DFT results

Q: What does r²SCAN give for a (001)-oriented Hf₃As₂ surface (Pnma)?
A: The E_surf is 1.62 J m⁻².

Q: What does r2SCAN+DMFT at 600 K with a fixed double counting, paramagnetic, with an assumed rate for phonons give for Fe₅Pd (P4/mmm) (double counting: fixed, bands: r2scan, kelvin: 600)?
A: The ρ(T = 600 K) calculated within DMFT is 87 uOhm cm and the DMFT Seebeck coefficient at 600 K is -4.1 μV/K.

Task: estimate the r²SCAN result for BaBiSb (P2₁/m).
Answer: density 6.95 g/cc, formation energy with respect to competing phases -1 meV atom⁻¹, cohesive energy 3.14 eV per atom and density of states at the Fermi level 0.13 per eV per atom

Task: estimate the Boltzmann equation in r2SCAN+rVV10, with Te's mass set to 28.1 result for Sc2SiTe (R-3m) (temperature: 300, mass of: Te, mass: 28.1) (remark: without scattering by electrons; metallic, and in good metals electrons carry most of the heat; the lattice part leaves out scattering by electrons, so may be too high).
Answer: b-axis lattice thermal conductivity at 300 K (BTE, r2SCAN) with the atomic mass of one element changed 22.19 W/m·K and κ_L along c at 300 K (r2SCAN BTE, mass of one atomic species changed) 20.43 W/m·K

Q: What does r²SCAN give for Fe₆CoAl (P4/mmm)?
A: The density is 7.37 g/cc, the formation energy with respect to competing phases is 23 meV atom⁻¹, the cohesive energy is 4.68 eV per atom and the density of states at the Fermi level is 0.39 per eV per atom.

Q: What does r2SCAN+U give for Sc₂VO₄ (C2/m)?
A: The mean atomic volume is 11.8 Å3/atom.

Task: estimate the r²SCAN result for Mg₂IrAl (P6₃/mmc).
Answer: energy width ΔE of the transparent range above the lowest plasmon resonance 0.00 eV, bandwidth of hyperbolic dispersion 0.00 eV, chroma C* 9, CIE 1976 lightness (L*) 74, a* (+ red, − green) -2 and CIE b* -8

Task: estimate the GGA-PBEsol result for chalcopyrite BeGeAs₂ (temperature: 300).
Answer: lattice thermal conductivity along the most conductive direction at 300 K from the Boltzmann transport equation with PBEsol 43.08 W/m·K, PBEsol-BTE mean phonon thermal conductivity at 300 K neglecting phonon-isotope scattering 44.14 W/m·K, relative contribution of four-phonon processes to the scattering of heat-carrying modes at 300 K, from the Boltzmann transport equation with the PBEsol functional 7.0 %, phonon mean free path at 50% cumulative lattice thermal conductivity at 300 K (BTE, PBEsol) 525.7 nm, lattice thermal conductivity along the a axis at 300 K from the Boltzmann transport equation with the PBEsol functional 43.08 W/m·K and κ_ph,b (300 K, PBEsol BTE) 43.08 W/m·K

Q: What does AMSET without the carriers' screening of phonons (r2SCAN's bands fitted to HSE06's, with spin-orbit coupling) give for MgHgCd₂Te₄ (I-42m)?
A: The electron mobility at 600 K (AMSET) is 148 cm2/V·s, the (S²σ)_max (n-type, T = 600 K, AMSET) is 3.5 μW/(cm K²), the Seebeck coefficient calculated with AMSET at 600 K and an electron concentration of 10¹⁹ cm⁻³ is -139 μV/K, the peak dimensionless figure of merit for electron carriers at 600 K with an assumed phonon thermal conductivity κ_ph is 0.18, the second-best-axis μ_n at 600 K computed with AMSET is 146 cm2/V·s and the polar optical phonon scattering rate of electrons in the pure crystal at 600 K is 86.8 per ps.

Q: What does OFR2 give for L11 NiCu?
A: The theoretical bandgap energy is 0.00 eV.

Task: estimate the r2SCAN, for the best-conducting or the mean polarisation result for Dy₄Tl₅ (P6₃/mcm) (remark: above a zero of ε1 at 4.21 eV that is too damped to count).
Answer: lowest plasmon energy ħω_p (highest-conductivity or averaged polarization) 11.26 eV

Q: What does r2SCAN+rVV10 give for Pd₂GaTe (Pmmn)?
A: The total magnetic moment per atom is 0.00 μ_B/atom.

Q: What does derived from HSE06 and from r2SCAN's bands fitted to HSE06's (with spin-orbit coupling) give for BaSe₂S (P2₁) (temperature: 300, bands: hse06, carriers: holes, doping: 19)?
A: The theoretical E_g (with SOC) is 2.04 eV.

Q: What does r²SCAN give for SrLa₂O₄ (Fd-3m)?
A: The lattice thermal conductivity along the most conductive direction at 600 K (BTE, r2SCAN) is 3.86 W/m·K.

In experiments on VFe (Pm-3m), the bulk modulus is 176 GPa (ultrasonic pulse-echo).
Q: What does r²SCAN give for B2 VFe?
A: The bulk elastic modulus is 112 GPa.

Q: What does r2SCAN with independent particles and HSE06's gap give for Al2V4O9 (P-3c1)?
A: The IPA optical dielectric constant is 6.25, the photovoltaic efficiency limit for an absorber thickness of 30 nm is 12.92 % and the α at λ = 589 nm is 0.00 per μm.

Q: What does r²SCAN give for Nb₂Pt (P4₂/mnm)?
A: The total magnetic moment per atom is 0.00 μ_B/atom.

Task: estimate the derived from AMSET without the carriers' screening of phonons (r2SCAN's bands fitted to HSE06's, with spin-orbit coupling), and from the phonons' Boltzmann equation (r2SCAN) result for AgHg₂AlS₄ (I-4).
Answer: ZT_max (n-type, T = 600 K, κ_ph scaled from 300 K) 0.455

Q: What does DD-r2SCANH with spin-orbit coupling give for BeTe (F-43m)?
A: The DD-r2SCANH minimum direct gap minus fundamental gap is 1.73 eV.

Task: estimate the the Bethe-Salpeter equation for an X-ray absorption spectrum (on r2SCAN's bands) result for CaIn₂F₈ (C2/m) (remark: at one of F's 3 sites).
Answer: BSE absorption cross-section at the first F K-edge peak 1.07 Mb

Q: What does r²SCAN give for Mn2Sc2O7 (Fd-3m)?
A: The shear modulus μ is 132 GPa and the Young's modulus (Y) is 333 GPa.

Task: estimate the r2SCAN+rVV10 result for TaSbO₅ (Cc).
Answer: mean atomic volume 11.6 Å3/atom

Task: estimate the Boltzmann equation in the hybrid HSE06, with Pt's mass set to 106.4 result for PtSO₄ (C2/c) (temperature: 300, mass of: Pt, mass: 106.4).
Answer: HSE06 Boltzmann-transport mean phonon thermal conductivity at 300 K with mass substitution on one element 11.77 W/m·K, largest principal value of the HSE06 BTE lattice thermal conductivity tensor at 300 K after mass substitution on one element 14.97 W/m·K, phonon thermal conductivity κ_ph in the lowest-κ direction at 300 K, from the Boltzmann equation with the HSE06 hybrid functional and a modified mass for one element 9.67 W/m·K, κ_L,max/κ_L,min at 300 K (HSE06 phonon BTE, mass of one element altered) 1.55, HSE06-BTE mean phonon thermal conductivity κ_ph at 300 K with no isotope disorder and the mass of one element substituted 11.79 W/m·K and mean relative phonon linewidth at 300 K (BTE, HSE06, one element's mass changed) 1.53 %

Task: estimate the r2SCAN+rVV10 result for rock-salt ScSb.
Answer: shear modulus μ 42 GPa and Young's modulus (Y) 106 GPa

Q: What does r2SCAN+rVV10 give for orthorhombic SiP₂ (Pbam)?
A: The total magnetic moment per atom is 0.00 μ_B/atom.

Q: What does an optimally tuned hybrid (PBE-based, with a spin-orbit correction) give for MgBeTe₂ (I-42d)?
A: The theoretical difference between the minimum direct gap and the fundamental gap with the optimally tuned hybrid functional is 0.00 eV.

As measured, LiVO3 (C2/c) has a band gap of 3.1 eV (powder, 295 K, diffuse reflectance).
Task: estimate the HSE result for LiVO3 (R3c).
Answer: theoretical bandgap energy 3.78 eV

Task: estimate the r2SCAN+U+rVV10 result for BiCu₃Co₄O₁₂ (Im-3).
Answer: density 7.56 g/cc and formation energy with respect to competing phases 46 meV atom⁻¹

Q: What does r²SCAN give for Hf₃FeCo₈ (R3m)?
A: The formation enthalpy is -0.22 eV per atom.

Task: estimate the r²SCAN result for Hf3TiC4 (Pm-3m).
Answer: density 10.95 g/cc, formation energy with respect to competing phases 47 meV atom⁻¹, cohesive energy 7.79 eV per atom and density of states at the Fermi level 0.12 per eV per atom

Task: estimate the r2SCAN with the coupling to phonons result for Ti₄ZnN₂ (Cmcm).
Answer: linear specific heat coefficient at the r2SCAN level 6.67 mJ/(mol K²)

When TaB2 (P6/mmm) is measured, the band gap is 0 eV (metallic, no gap).
Task: estimate the optB86b-vdW result for AlB2-type TaB2 (P6/mmm).
Answer: theoretical bandgap energy 0.00 eV